Computed values

formula	symmetry	case	method	calculated E_g [eV]	observed
ordered Al0.75In0.25P	P-43m, cubic	-	DFT-LDA	1.64	-
MgO	-	-	HSE06 hybrid DFT	6.17	band gap 7.7 eV (direct, optical)
Co6Ni2Si3Ge	Pm	-	SCAN	0.00	-
GaSc3O6	R3	-	PBE0	6.82	-
Ca2SeSO6	Pmn21	-	HSE06@PBE	5.72	-
AgMg	R-3m, rhombohedral	(10-10) surface, film thickness 6.0 Å	DFT (PBE)	0.00	bulk AgMg (Pm-3m): band gap 0 eV (metallic, no gap)
As2In3P	Cmc21, orthorhombic	-	PBE0	1.54	As2In3P (alloy, F-43m): band gap 0.7 eV (0 K, transmission edge and photoluminescence)
ordered InSe0.5S0.5	R3m, rhombohedral	-	PBE0@PBE	1.57	-
SSeW	P-3m1, trigonal	2D sheet, 4 layers thick	HSE06@PBE	1.30	SSeW (P3m1): optical gap 1.9 eV (film, 1 layer, 0 K, photoluminescence)
AuAsTe2	P3m1	(11-20) surface, 9.4 Å film	DFT (PBEsol)	0.00	-
VSSe	P3m1	-	DFT (PBEsol)	0.00	-
Cl2NbS2	C2/m, monoclinic	-	HSE06@PBE	2.16	band gap 1.89 eV (single crystal, 298 K, indirect, optical absorption)
CsLi2Cl3	Cmcm	(110) surface, 7.3 Å film	DFT (PBEsol)	5.39	-
B2CoNi	Amm2, orthorhombic	(010) surface, film thickness 8.8 Å	DFT-LDA	0.00	-
corundum-type In2O3	R-3c	-	SCAN	1.47	optical gap 3.7 eV (corundum (α))
Ge2Nb	I4/mmm, tetragonal	(001) surface, film thickness 17.0 Å	r2SCAN meta-GGA	0.00	bulk Ge2Nb (CrSi2 type, P6222): band gap 0 eV (metallic, no gap)
ordered Mg0.5Zn0.5Se	P63mc, hexagonal	(10-10) surface, film thickness 10.8 Å	HSE06 hybrid DFT	2.39	-
M'-YTaO4	P2/c	(010) surface, 11.1 Å film	HSE06@PBE	6.09	YTaO4 (P2/c): optical gap 5.1 eV (at an unstated temperature, from absorption and luminescence, on a powder)
CoWP	Pnma	(010) surface, 5.6 Å film	DFT (PBE)	0.00	-
SnSi5	P3m1	-	r2SCAN meta-GGA	0.23	-
NiRu	P4/mmm, tetragonal	-	r2SCAN+rVV10	0.00	-
Co2MnSi	-	(110)-oriented film, slab thickness of about 8 Å	DFT (PBEsol)	0.00	-
PtCoO2	R-3m	-	rev-vdW-DF2	0.00	band gap 0 eV (delafossite 3R, metallic, no gap)
MgO3Si	C2/m, monoclinic	(100) surface, film thickness 20.7 Å	DFT (PBE)	3.33	bulk MgO3Si (enstatite, Pbca): band gap 8.8 eV (300 K, normal-incidence specular reflectance)
BaPSe3	P21/c, monoclinic	(010) surface, film thickness 12.2 Å	PW91	0.00	-
LiGeTaO5	C2/c	-	HSE06@PBE	5.78	-
wurtzite CdS	P63mc	(10-10) surface, 14.5 Å film	PBE0@PBE	2.89	bulk CdS (wurtzite, P63mc): band gap 2.42 eV (at Γ)
Rh2O3	R-3c	(0001) surface, 7.0 Å film	DFT (PBE)	0.31	bulk Rh2O3 (I, R-3c): band gap 1.4 eV
C	Fmmm	sheet, 2 layers	DFT (PBEsol)	0.00	C (graphene, P6/mmm): band gap 0.26 eV (film, epitaxial monolayer on SiC, substrate-induced gap)
ordered Sb2S1.5Se1.5	Pmn21, orthorhombic	-	PBE0@PBE	2.17	Sb2S1.5Se1.5 (alloy, Pnma): band gap 1.33 eV (nanostructure, optical absorption)
Al6AsP5	R3, rhombohedral	-	DFT (PBE)	1.90	-
Si2Sn	I-4m2, tetragonal	-	SCAN	0.48	-